{"compound": "AuAgY2Te", "space_group": "Amm2, orthorhombic", "method": "r²SCAN", "volume [Å³ per atom]": 27}
{"compound": "zinc-blende ZnO", "system": "uniaxial strain ε = +3% along [001]", "observed": "unstrained ZnO (P63mc): volume 11.90 Å³/atom (293 K, diffraction)", "method": "TM", "volume [Å³ per atom]": 12}
{"compound": "AgPt2Sc", "space_group": "I4/mmm, tetragonal", "method": "vdW-DF-cx", "volume [Å³ per atom]": 16}
{"compound": "CuAg2AsS4", "space_group": "I-42m, tetragonal", "method": "r²SCAN", "volume [Å³ per atom]": 21}